With MACE-MPA-0 (machine-learned potential), we obtain for Sc2CoRh3Sn2 (space group Fmmm) a volume of 16.4 Å^3/atom. Calculations on IrCo2NiGa4 (space group R-3m) with MACE-MPA-0 (machine-learned potential) yield a volume of 12.8 Å^3/atom. Calculations on hexagonal BaS (space group P6$_3$/mmc) with HSE06 hybrid DFT yield a volume of 32.3 Å^3/atom. Experiment gives BaS (Fm-3m) a volume of 32.58 Å³/atom (diffraction). Calculations on orthorhombic Zn$_2$CdHgAs$_8$ (space group C222) with PET-OMAD-S (machine-learned potential) yield a volume of 22.9 Å^3/atom. Calculations on orthorhombic Nb$_6$Zr$_2$VCr$_3$ (space group Cmmm) with r2SCAN meta-GGA yield a volume of 16.7 Å^3/atom. With r2SCAN meta-GGA, we obtain for orthorhombic VB (space group Pnma) a volume of 9.0 Å^3/atom. As measured, VB (Cmcm) has a volume of 9.16 Å³/atom (295 K, diffraction). With HSE06 hybrid DFT, we obtain for Sb4SiSe7S (space group R3m) a volume of 28.5 Å^3/atom. With DFT (PBEsol), we obtain for triclinic Pb$_2$SnMgTe$_4$ (space group P$\bar{1}$) a volume of 31.0 Å^3/atom. Calculations on PtNi2Sn4 (space group R-3m) with PET-OMat-S (machine-learned potential) yield a volume of 19.6 Å^3/atom. Calculations on orthorhombic ScCuSnS$_3$ (space group Cmc2$_1$) with DFT (PBEsol) yield a volume of 19.2 Å^3/atom. With DFT (PBEsol), we obtain for monoclinic PtSn$_2$ (space group P2$_1$/c) a volume of 22.8 Å^3/atom. As measured, PtSn2 (Fm-3m) has a volume of 22.19 Å³/atom (diffraction). With r2SCAN+rVV10, we obtain for rhombohedral ScPt$_3$Ga$_3$ (space group R$\bar{3}$) a volume of 16.4 Å^3/atom. With r2SCAN meta-GGA, we obtain for orthorhombic Hf$_2$NiC (space group Cmcm) a volume of 14.4 Å^3/atom. With DFT (PBEsol), we obtain for tetragonal Ca$_2$RhAgN (space group P4/mmm) a volume of 18.6 Å^3/atom. Calculations on imiterite (Ag$_2$HgS$_2$) with HSE06 hybrid DFT yield a volume of 21.1 Å^3/atom. Measurements on it find a volume of 20.34 Å³/atom (diffraction). Calculations on orthorhombic CrSbS$_3$ (space group Pnma) with DFT (PBEsol) yield a volume of 19.4 Å^3/atom.